Simulation summary

- NaIO2F2 in Cmcm: SevenNet-0 (machine-learned potential) formation energy -1.5 eV/atom [measured: formation enthalpy = -848.7 kJ/mol (298 K, solution calorimetry)]